DFT results

compound, symmetry, functional, average volume per atom [Å³ per atom], experimental value
tetragonal CaPbSe₂ (calcium lead selenide), P4/mmm, r2SCAN+rVV10, 27.6, -
orthorhombic Ga-Bi compound Ga₃Bi, Pbcm, r2SCAN+rVV10, 23.0, -
monoclinic AlBO₃ (aluminum orthoborate), Cc, hybrid DFT (HSE06), 10.0, AlBO3 (R-3c): volume 7.91 Å³/atom (diffraction)
triclinic Hg₃V₂O₆ (mercury vanadium oxide), P-1, DFT (r2SCAN), 15.3, -